Simulation summary

Crystal & Symmetry & System & Theory & Remark & Result & observed \\
\hline
Cr2MoFe & Fm-3m, No. 225 & keeping the V2MoFe lattice & PBEsol+SOC & - & magnetic moment per atom 0.5 Bohr magnetons per atom & - \\
tilasite (CaMgAsO4F) & - & 12 GPa & PET-MAD-S 1.6 (machine-learned potential) & - & average volume per atom 11 Å^3/atom & CaMgAsO4F (C2/c) at ambient pressure: volume = 12.11 Å³/atom (diffraction) \\
Co7In & Fm-3m, No. 225 & - & PBEsol+SOC & - & magnetic moment per atom 1.3 Bohr magnetons per atom & - \\
In5PAs4 & R3m & - & r²SCAN & - & ρ 5.379 g/cm3; average nearest-neighbor distance 2.617 Å; lattice constant a 4.291 Å; unit-cell parameter c 52.55 Å; average In-site bond length (4 nearest neighbors) 2.628 Å & - \\
ZrCoZn & Cmcm, No. 63 & - & LDA & - & density of states N(E) averaged over approximately EF ± 0.2 eV 0.589 states/eV per atom & - \\
HfZrV2Ge2 & I4mm & - & LDA & - & calculated Eg 0.0 eV & - \\
BaCaZn2Sn2 & P-3m1, No. 164 & - & PET-OMat-S (machine-learned potential) & - & modulus of rigidity (Hill average) 23.47 GPa; E_VRH 57.78 GPa; C11 87.28 GPa; C12 18.12 GPa; C13 26.88 GPa; C33 34.03 GPa & - \\
Ca2La2Zn & Cmcm, No. 63 & - & vdW-DF3-opt1 & - & average volume per atom 32 Å^3/atom & - \\
RbCu2AgTeSe & Cm, No. 8 & - & r²SCAN & - & average volume per atom 31 Å^3/atom & - \\
AlB2-type ZrB2 & P6/mmm & +1% biaxial strain in the (10-10) plane & GGA-PBEsol & without LO-TO splitting & highest Γ-point phonon frequency 789 cm-1 & - \\
KAsF4 & C2, No. 5 & - & HSE & - & calculated Eg 6.2 eV & - \\
MgCdZn2O4 & Cmmm, No. 65 & - & vdW-DF2 & - & lowest zone-center optical phonon frequency (negative if imaginary) -108.2 cm-1 & - \\
SrGeCl & R-3m, No. 166 & - & HSE & - & calculated smallest valence-to-conduction band gap at the same k-point 0.335 eV; harmonic average of the effective mass of holes over crystal directions 1.128 m_0 & - \\
CaAg2SiSTe3 & Cm, No. 8 & - & HSE & without LO-TO splitting & highest Γ-point phonon frequency 483 cm-1 & - \\
NiAs-type titanium monosulfide & - & under uniaxial strain of -3.6% in the [1-100] direction & WC & - & calculated Eg 0.0 eV & - \\
TiTaAgAl & Pmmm, No. 47 & - & r²SCAN & - & average volume per atom 17 Å^3/atom & - \\
ZnAlSbTe & R3m, No. 160 & - & GGA-PBEsol & - & ΔHf -0.3 eV per atom & - \\
Sn2PtS3Se3 & P3m1 & - & HSE06+D3(BJ) & - & calculated smallest valence-to-conduction band gap at the same k-point 1.924 eV & - \\
IrSiTe & P21/c & - & GGA-PBEsol & without LO-TO splitting & highest Γ-point phonon frequency 479 cm-1 & - \\
Hf2SnS2Se4 & P3m1, No. 156 & - & rVV10 & - & ΔHf -1.0 eV per atom & - \\
ordered Sc0.5Al0.5N & P4/nmm, No. 129 & - & LDA & - & ΔHf -1.9 eV per atom & - \\
K2Y2Se3S & Cm, No. 8 & - & r²SCAN & - & mean separation ⟨d⟩ between sulfur and its 3 closest neighbors 2.780 Å; mean separation ⟨d⟩ between selenium and its 3 closest neighbors 2.884 Å & - \\
NaBeAs & P63/mmc & - & GGA-PBEsol & - & average volume per atom 18 Å^3/atom & volume = 18.85 Å³/atom (diffraction) \\
BaNiO3 & P63mc & +2% biaxial strain in the (0001) plane, other dimensions held & GGA-PBEsol & - & average nearest-neighbor distance 2.058 Å; shortest O–neighbor distance in the first coordination shell 1.869 Å; maximum distance from O to its first-shell neighbors 1.874 Å & - \\